Calculated properties

Li2PdO2 (C2/m) by DFT (r2SCAN) → D(E) averaged from about 0.4 eV below to about 0.4 eV above EF 0.488 states/eV per atom
ordered Cs0.25Rb0.75I0.5Br0.5 (I4/mmm) by DFT (PBE) → density 3.296 g/cm3, mean distance to the closest neighbouring atom 3.634 Å, cell length a 7.429 Å, lattice parameter c 14.66 Å, average I-site bond length (6 nearest neighbors) 3.698 Å
WVO3F2 (Cmcm) by PBE+U → largest local spin magnetic moment μ_spin 2.670 Bohr magnetons
ordered Sn0.5Si0.5O2 (Pnc2) by DFT (PBE) → ΔEf -2.0 eV per atom
MgHg3S3Se (Pm), +2% biaxial strain in the (001) plane by DFT (PBE) → elastic strain energy 4.513 meV/atom, mean in-plane stress (negative in compression) 1.371 GPa
CaCeFe2O6 (R32) by DFT (PBE) (remark: doubtful) → D(E) averaged from about 0.2 eV below to about 0.2 eV above EF 0.809 states/eV per atom, near-EF spin polarization -68.50 %
Mn2AuAl (P4/mmm) by MACE-MPA-0 (machine-learned potential) → V/N 15 Å³ per atom
AuCuSnBi (P3m1) by PET-OMat-S (machine-learned potential) → ΔEf 0.0 eV per atom
WZrSSe3 (P3m1) by WC → calculated band gap 0.0 eV
Pb3CdSeTe3 (Amm2) by DFT (PBEsol) → ΔEf -0.4 eV per atom
ordered Ta0.5Nb0.5As (Imm2) by PET-OMat-S (machine-learned potential) → GH 90.52 GPa, E_Hill 230.3 GPa, polycrystalline Poisson's ratio ν (Hill average) 0.272, polycrystalline longitudinal elastic wave velocity vl 5.400 km/s, polycrystalline transverse sound velocity 3.022 km/s, Debye temperature from elastic constants 384.0 K
Sc2Pt8GaSb (R3m), at 3 GPa by DFT (PBEsol) → volume change -1.782 %
ordered ZnSn0.25Ge0.25Si0.5N2 (P1), -2% uniaxial strain along [100] by SevenNet-l3i5+D3(BJ) (machine-learned potential) → V/N 11 Å³ per atom
ordered Lu2In2Al0.5Ga0.5N5 (Pm) by PET-MAD-S 1.6 (machine-learned potential) → lowest optical phonon frequency at Γ (imaginary shown as negative) 60.34 cm-1
ordered AlSe0.5S0.5 (R3m) by DFT (LDA) → electron band mass 0.44 m₀
wurtzite GaN (P63mc), +2.4% biaxial strain in the (10-10) plane by PBEsol+D3(BJ) → V/N 12 Å³ per atom [lab value: unstrained GaN (P63mc): volume 11.52 Å³/atom (diffraction)]
W3SnSe5Te3 (Pm) by PBE+D3(BJ) → average Sn-site bond length (6 nearest neighbors) 2.745 Å
Mg2AsTe2 (P63/mmc) by PET-MAD-S 1.6 (machine-learned potential) → V/N 26 Å³ per atom
rock-salt HfN (Fm-3m) by PBEsol+SOC → D(E) averaged from about 0.2 eV below to about 0.2 eV above EF 0.295 states/eV per atom, Fermi-surface average of vF 10.83 10⁵ m/s
Rb (Im-3m), +3% uniaxial strain along [001] by RPBE → calculated band gap 0.0 eV [lab value: unstrained Rb (Im-3m): band gap 0 eV (a metal, no gap)]
Hf2N2S (P63/mmc) by revPBE → electron band mass 0.45 m₀
LuYTa2O8 (C2) by DFT (PBEsol) (remark: doubtful: it includes the strain energy of another functional's geometry) → ΔEf -3.4 eV per atom
ordered Ga0.25In0.75N (P-43m) by AM05 → V/N 14 Å³ per atom
Ca4MoCr3O12 (P1) by PBE+U → calculated k-mesh bandgap (can be wider than the actual bandgap, values under 0.1 eV given as 0) 0.71 eV